Simulation summary

Within PBEsol, La6In2NO (space group Fm-3m) (on the lattice of La6Al2NO) is found to have a mean nearest-neighbour distance of 2.694 angstrom and an In-site bond length averaged over the 12 nearest neighbours of 3.532 angstrom.
Within r2SCAN, GaAl4As5 (space group Imm2) is found to have a computed smallest direct gap of 1.841 eV.
Within HSE06, Ag2 Ge1 Te4 Zn1 (space group I-42m) is found to have a formation energy of -0.25 eV/atom.
chalcopyrite CuGaSe2 (space group I-42d) (+0.75% biaxial strain in the (110) plane) was studied in PBEsol (remark: doubtful: the gap is so narrow that the bands may be crossed or inverted), where its computed smallest direct gap equals 0.098 eV. Measurements on unstrained CuGaSe2 (chalcopyrite, I-42d) find a band gap of 1.73 eV (low temperature).
Eu1 I1 O4 Sb2 (space group P4/mmm) was studied in LDA+U+SOC, where its net magnetization equals 0.74 Bohr magnetons per atom.
Within LDA, BaZrP2O8 (space group P-3m1) is found to have a computed smallest direct gap of 4.032 eV.
Ag1 Al1 Hg2 S4 (space group I-42m) was studied in PBEsol, where its B_0 equals 66 GPa.
As4 Ga2 Mg1 Sn1 (space group I-42m) was studied in r2SCAN, where its reciprocal of the direction-averaged inverse hole effective mass equals 0.148 m₀.
Within PBEsol, Mg3 Pt1 Si2 Y3 (space group P-62m) is found to have a minimum optical phonon frequency ω_min at the Γ point (imaginary modes negative) of 96.35 1/cm, a basal-plane ρ_e-ph at room temperature of 63.87 uOhm cm, an e-ph resistivity at room temperature (I ∥ c) of 28.00 uOhm cm, an electron-phonon interaction constant lambda of 0.276 and an electronic mean free path at room temperature of 6.746 nm.
α-FeSi2 was studied in HSE06, where its mean density of states in a window of roughly ±0.2 eV centred on E_F equals 0.315 states/eV per atom and its Fermi-surface average of v_F equals 3.065 10⁵ m/s.
Within r2SCAN+SOC, Ba4 Pd4 Se1 Te3 (space group Imm2) (remark: doubtful: the gap is so narrow that the bands may be crossed or inverted) is found to have a computed smallest direct gap of 0.136 eV.
TiRh2Li (space group P4/mmm) was studied in r2SCAN, where its electrical resistivity at 300 K equals 6.4 uOhm cm.
L12 Fe3Ga (-1% (001) biaxial strain) was studied in HSE03, where its mean density of states in a window of roughly ±0.2 eV centred on E_F equals 0.413 states/eV per atom, its spin polarization ratio near the Fermi energy equals -36.76 %, its largest on-site spin moment equals 3.049 μB, its total energy per atom referenced to zero strain equals -12.43 meV atom⁻¹ and its average in-plane normal stress (+ tensile, − compressive) equals 3.082 GPa. When unstrained Fe3Ga (Fm-3m) is measured, the ordered moment is 2.5 μB (for Fe).
CsRb3Tl2In2Te4 (space group Pm) was studied in HSE06, where its formation energy equals -0.69 eV/atom.
Cu4As (space group I4/m) was studied in SOGGA11, where its B_0 equals 134 GPa.
InAl3AsSb3 (space group R3m) was studied in PBEsol, where its atomic volume equals 28.7 Å³ per atom.
VMo3Ru4 (space group P-6m2) was studied in r2SCAN, where its mean density of states in a window of roughly ±0.2 eV centred on E_F equals 0.911 states/eV per atom, its spin polarization ratio near the Fermi energy equals -1.66 % and its largest on-site spin moment equals 1.109 μB.
Ba1 Cl4 Sr1 (space group P4/nmm) (2/2 SL) was studied in LDA, where its atomic volume equals 28.4 Å³ per atom.
As3 S1 Sc4 (space group Cmmm) was studied in HISS, where its mean density of states in a window of roughly ±0.2 eV centred on E_F equals 0.197 states/eV per atom, its Voigt–Reuss–Hill shear modulus equals 70.17 GPa, its E_VRH equals 170.3 GPa, its Poisson's ratio from the Hill-averaged bulk and shear moduli equals 0.214, its v_L (polycrystal) equals 6.464 km s⁻¹ and its transverse sound velocity v_t of the polycrystalline aggregate equals 3.900 km s⁻¹.
Within HSE06+D3(BJ), Br1 Ca2 Cd1 I5 (space group Cm) is found to have a computed bandgap of 3.48 eV.
KCa2InBr6 (space group R3) (on the lattice of KSr2InBr6) was studied in PBEsol, where its computed bandgap equals 3.62 eV.
Within PBEsol, N4 Nb1 Ru2 Ta1 (space group P3m1) is found to have a formation energy of -0.28 eV/atom.
Within PBEsol, Br6 Cd1 Pb1 (space group R-3) (remark: doubtful: the gap is so narrow that the bands may be inverted) is found to have a CBM effective mass of 0.16 m₀.
Within HSE06, Al3 Mn1 Rh2 (space group P4/mmm) (+3% (110) biaxial strain) (remark: doubtful: the cells may be in different spin or electronic states, so their differences needn't come from the stated change) is found to have a spin polarization ratio near the Fermi energy of -29.96 %, a largest on-site spin moment of 4.057 μB, a total energy per atom referenced to zero strain of 12.46 meV atom⁻¹ and an average in-plane normal stress (+ tensile, − compressive) of 4.360 GPa.
Mo7 Nb1 (space group I4/mmm) was studied in PET-OMat-S (machine-learned potential) (remark: without LO-TO splitting), where its highest phonon wavenumber at q = 0 (without LO–TO splitting) equals 249 1/cm.
Within r2SCAN, Al1 As4 B1 In2 (space group Amm2) (2 GPa) is found to have a cell length a of 3.949 angstrom, a cell parameter along the b axis of 7.910 angstrom, a lattice parameter c of 11.47 angstrom, a mass per unit volume of 5.255 g/cm^3, a mean nearest-neighbour distance of 2.313 angstrom and a shortest B–neighbor distance in the first coordination shell of 2.133 angstrom.
SrAg2Al (space group R-3m) was studied in r2SCAN, where its mean density of states in a window of roughly ±0.2 eV centred on E_F equals 0.462 states/eV per atom, its Fermi-surface average of v_F equals 7.478 10⁵ m/s, its directionally averaged bare plasma frequency equals 6.039 eV, its Drude ħω_p (ab-plane component) equals 7.075 eV, its direction-averaged resistivity scaling figure of merit (ρ_0λ) equals 12.52 10⁻¹⁶ Ω m² and its resistivity–mean free path product in the basal plane equals 9.491 10⁻¹⁶ Ω m².
Within PBEsol, Cu1 Ge1 Nb2 (space group P4/mmm) is found to have an elastic constant C13 of 152.5 GPa, an elastic constant C33 of 239.9 GPa, an elastic constant C44 of 110.5 GPa and a Poisson's ratio from the Hill-averaged bulk and shear moduli of 0.368.
Within WC, CsRb2As (space group Fm-3m) is found to have a CBM effective mass of 0.11 m₀.
C1 N2 Nb6 (space group P-31m) was studied in r2SCAN, where its mean density of states in a window of roughly ±0.2 eV centred on E_F equals 0.336 states/eV per atom.
Nb1 Ni1 P2 (space group P6_3/mmc) was studied in HSE06, where its computed bandgap equals 0.00 eV.
Within PBEsol, As1 Au3 Te4 (space group I-42m) (under biaxial strain of +2.25% in the (001) plane, other dimensions fixed) (remark: without LO-TO splitting) is found to have a highest phonon wavenumber at q = 0 (without LO–TO splitting) of 157 1/cm.